Calculated properties

CaGd₂Mg₂Si₃O₁₂ (I4₁/acd); an estimate of Ce³⁺'s light (r²SCAN+U ΔSCF and a learned potential's force constants, scaled to measurement); estimated energy of Ce³⁺'s 5d-4f emission 2.04 eV
GaP₄N₇ (C2/c); HSE; calculated band gap 4.26 eV
Ni3O2(BO3) (Pbam); r²SCAN+U; largest atomic moment 1.72 μB; magnetisation 0.43 T; size of the spin polarisation at Fermi level 100 %; lead of parallel spins over the best other order -9 meV per magnetic atom
La₂MgHfO₆ (R3̄); r²SCAN+U; density 7.33 g/cm³
BaCuSi₂O₆ (I4/mmm); r²SCAN+U; largest atomic moment 0.70 μB; magnetisation 0.00 T; lead of parallel spins over the best other order -5 meV per magnetic atom
Rb₂K₂PdTe₂Cl₂ (Cmmm); r²SCAN+rVV10; net moment 0.00 μB per atom
AcWN₃ (P4₁); HSE; calculated band gap 1.54 eV
Ca₂AlV₂O₉ (P2₁/m); r²SCAN+U; calculated least direct gap 1.13 eV
(101) Y₅Co₄Ga₃ surface (Pm); r²SCAN; surface energy 1.03 J/m²
MgInO(PO₄) (P1̄); HSE; calculated band gap 5.18 eV
vacancy-ordered double perovskite K₂TiCl₆; r²SCAN+rVV10; net moment 0.00 μB per atom
(111) Au surface (Fm3̄m); r²SCAN; surface energy 0.87 J/m² [expt.: Au (fcc, Fm-3m): mean surface energy = 1.4 J/m²]